Lattice constant a: calculated and measured

Ba2PrSbO6 (Fm-3m)
- calculated, DFT (PBEsol): 8.55 Å
- experiment: 8.572 Å
- experiment: 8.604 Å (295 K, powder X-ray diffraction)

BaNi9P5 (P63/mmc)
- calculated, DFT (PBE): 6.511 Å
- experiment: 6.536 Å (single crystal, single-crystal X-ray diffraction)

Ca2SnGe2 (P4/mbm)
- calculated, DFT (r2SCAN): 7.409 Å
- experiment: 7.486 Å (diffraction structure refinement)

KYS2 (R-3m)
- calculated, DFT (r2SCAN): 4.043 Å
- calculated, DFT (PBE): 4.051 Å
- calculated, DFT (PBEsol): 3.995 Å
- experiment: 4.022 Å (α-NaFeO2 type, X-ray diffraction)
- experiment: 4.022 Å (293 K, diffraction)
- experiment: 4.022 Å (NaFeO2 type)

TlInSe2 (I4/mcm)
- calculated, DFT-LDA: 7.558 Å
- experiment: 8.084 Å (TlSe type, 298 K, X-ray powder diffraction)
- experiment: 8.064 Å (diffraction)

L12 Pt3Pb (Pm-3m)
- calculated, DFT (PBEsol): 4.068 Å
- calculated, DFT (PBE): 4.129 Å
- calculated, DFT (r2SCAN): 4.093 Å
- experiment: 4.04 Å (L1_2 (AuCu3 type))

LaMo6Se8 (R-3)
- calculated, DFT (r2SCAN): 9.576 Å
- calculated, DFT (PBE): 9.57 Å
- experiment: 9.52 Å (rhombohedral, hexagonal axes)

Cs3TbF6 (Fm-3m)
- calculated, DFT (PBEsol): 9.912 Å
- experiment: 9.8 Å (diffraction)

Heusler ZrAu2In
- calculated, DFT (r2SCAN): 6.77 Å
- calculated, DFT (PBEsol): 6.717 Å
- experiment: 6.73 Å (diffraction)

MnGa (R-3m)
- calculated, DFT (r2SCAN): 12.68 Å
- calculated, DFT (PBEsol): 12.32 Å
- experiment: 12.605 Å (single crystal, single-crystal X-ray diffraction)

Heusler Ni2MnAl
- calculated, DFT (r2SCAN): 5.765 Å
- calculated, DFT (PBEsol): 5.711 Å
- experiment: 5.818 Å (powder, X-ray diffraction)

Nd3FeGaSe7 (P63)
- calculated, DFT (PBE): 10.32 Å
- experiment: 10.223 Å (powder XRD)
- experiment: 10.245 Å (X-ray diffraction)